DFT results

With r²SCAN, we obtain for anti-Ruddlesden-Popper Ba$_{4}$Sb$_{2}$O (I4/mmm) a volume of 37 Å³ per atom. Measurements on it find a volume of 33.55 Å³/atom (diffraction). With PBEsol, we obtain for HfTa2Nb2N5 (I4mm) (+1.6% biaxial strain in the (001) plane, other dimensions held) an average in-plane stress (tensile positive) of 12.81 GPa.